Mg2InN (space group R-3m) by r2SCAN+D3(BJ)-ATM → V/N 16.7 Å^3/atom
intermetallic Fe3Ni8 (space group C2/m, No. 12), (110) face, 9.5 Å film by PBEsol → workfunction 4.58 eV
intermetallic Ta5Ru (space group P4/mmm, No. 123), (110) face, 11.3 Å film by rev-vdW-DF2 → workfunction 4.89 eV
CaIrO3 (calcium iridium oxide) (space group P6322, No. 182) by HSE06 → density of states N(E) averaged over approximately E_F ± 0.4 eV 0.346 states/eV per atom
HfPdSi (space group Pnma), Ta substituting for Hf, 1 in 16 by HSE06 → calculated E_gap (HOMO-LUMO) 0.000 eV
HgPb2Br4 (space group C2/m), (110) surface, 8.4 Å film by HSE06 → calculated energy band gap 3.27 eV
intermetallic La2IrAgZn (space group P-1, No. 2), neutral Ag_Ir, 30-atom cell by PBEsol → density of states N(E) averaged over approximately E_F ± 0.4 eV 0.749 states/eV per atom
TiTa2C2 (titanium tantalum carbide) (space group C2/c, No. 15), N_C, 1 in 12 by PBEsol → density of states N(E) averaged over approximately E_F ± 0.4 eV 0.488 states/eV per atom
Na2LiTlCl6 (space group R3), neutral Tl vacancy, 40-atom cell, from the pure elements by r2SCAN+D3(BJ)-ATM (remark: doubtful: it includes the strain energy of another functional's geometry) → defect formation energy 5.87 eV
CaZn4Si3 (calcium zinc silicide) (space group P4/mmm, No. 123) by HSE06 → E_f -0.13 eV per atom
intermetallic FeCoNi2 (space group P-3m1, No. 164), (10-10) face, 8.5 Å film by HSE06 (remark: doubtful: it includes the strain energy of another functional's geometry) → γ_surf 1.42 J/m^2
intermetallic W2RhCo (space group I4/mmm, No. 139), Ag_Rh, 1 in 8 by AM05 → density of states N(E) averaged over approximately E_F ± 0.4 eV 0.673 states/eV per atom
fcc Co by OFR2 → V/N 10.4 Å^3/atom [observed: volume = 11.13 Å³/atom (291 K, diffraction)]
intermetallic K8Na3Tl13 (space group R-3m, No. 166), neutral Na_Tl (next to 5 K, 1 Na and 6 Tl), 24-atom cell, from the pure elements by WC (remark: doubtful: it includes the strain energy of another functional's geometry) → defect formation energy 0.48 eV
Sn2GeSi (space group P-3m1, No. 164) by r2SCAN → density of states N(E) averaged over approximately E_F ± 0.2 eV 0.203 states/eV per atom
intermetallic Ni4Cu3In3 (space group P-3m1, No. 164) by BLYP → density of states N(E) averaged over approximately E_F ± 0.4 eV 0.563 states/eV per atom